DFT results

## monoclinic Hf20Si16C (C2), spin-unpolarized
DFT (r2SCAN) results
volume: 17 Å^3/atom

## hexagonal Bi (P6/mmm)
DFT (r2SCAN) results
volume: 33 Å^3/atom
lab value: Bi (R-3m): volume = 35.07 Å³/atom (78 K, diffraction)